Calculated properties

| crystal | symmetry | case | theory | remark | result | lab value |
|---|---|---|---|---|---|---|
| trigonal Mo1 Nb1 S8 W2 | P3m1 | biaxial ε_∥ = -2%, (0001) plane | PBE+D3(BJ) | - | density of states within about 0.4 eV of the Fermi energy 0.191 states/eV per atom; energy difference ΔE with respect to the unstrained lattice 13.33 meV/atom; mean in-plane stress σ_∥ (positive = tensile) -6.079 GPa | - |
| TiV2W3N6 | Imm2 | +3% uniaxial strain along [001] | DFT (r2SCAN) | - | density of states within about 0.4 eV of the Fermi energy 0.359 states/eV per atom; energy difference ΔE with respect to the unstrained lattice 15.33 meV/atom; axial stress under uniaxial loading (tensile positive) 16.99 GPa | - |
| orthorhombic Hf1 Si8 V3 | Amm2 | under uniaxial strain of +1.5% in the [001] direction | DFT (LDA) | - | density of states within about 0.4 eV of the Fermi energy 0.547 states/eV per atom | - |
| tetragonal manganese (Mn) | I4/mmm | - | DFT (LDA) | - | density of states within about 0.4 eV of the Fermi energy 1.421 states/eV per atom; maximum spin magnetic moment on a single atom 1.398 μB | Mn (I-43m): ordered moment = 0.2 μB (for Mn) |
| hexagonal N2 Ta1 V1 | P-6 | - | TPSS | doubtful | density of states within about 0.4 eV of the Fermi energy 0.226 states/eV per atom | - |
| hexagonal Mg1 P4 Rh6 | P-6m2 | (0001) plane strained biaxially by +2%, remaining dimensions unchanged | DFT (LDA) | - | density of states within about 0.4 eV of the Fermi energy 0.475 states/eV per atom | - |
| WZrS3Se | P3m1 | on the lattice of WMoS3Se | PBE+D3(BJ) | - | density of states within about 0.4 eV of the Fermi energy 0.358 states/eV per atom | - |
| orthorhombic Mo3 Nb1 S8 | Imm2 | biaxial ε_∥ = +1%, (001) plane | r2SCAN+rVV10 | doubtful | density of states within about 0.4 eV of the Fermi energy 0.228 states/eV per atom | - |
| trigonal As6 B3 Ga2 Y1 | P3m1 | - | rev-vdW-DF2 | - | density of states within about 0.4 eV of the Fermi energy 0.509 states/eV per atom | - |
| Au | I4/mmm | - | DFT (LDA) | - | density of states within about 0.4 eV of the Fermi energy 0.296 states/eV per atom | - |
| monoclinic Al2 P7 Sc5 | C2/m | biaxial ε_∥ = +1%, (010) plane | DFT (r2SCAN) | - | density of states within about 0.4 eV of the Fermi energy 0.110 states/eV per atom; energy difference ΔE with respect to the unstrained lattice 2.503 meV/atom; mean in-plane stress σ_∥ (positive = tensile) 2.260 GPa | - |
| orthorhombic Co1 Ir1 Pt1 Ru1 Si8 | Pmm2 | - | DFT (PBEsol) | - | density of states within about 0.4 eV of the Fermi energy 0.320 states/eV per atom | - |
| cubic F3 Hg1 Ni1 | Pm-3m | spins antiparallel between neighbouring (110) planes | DFT (LDA) | - | density of states within about 0.4 eV of the Fermi energy 0.484 states/eV per atom; maximum spin magnetic moment on a single atom 1.431 μB; E − E(FM start) -205.8 meV per Ni atom | - |
| rhombohedral Co1 Ni1 Pt2 Si8 | R3m | - | DFT (r2SCAN) | - | density of states within about 0.4 eV of the Fermi energy 0.194 states/eV per atom | - |
| hexagonal Al3 C4 Nb2 | P6_3/mmc | - | DFT (r2SCAN) | - | density of states within about 0.4 eV of the Fermi energy 0.141 states/eV per atom | - |
| monoclinic O4 V1 W1 | P2_1/c | spins antiparallel between neighbouring (001) planes | PBE+U | - | density of states within about 0.4 eV of the Fermi energy 0.383 states/eV per atom; maximum spin magnetic moment on a single atom 1.782 μB | - |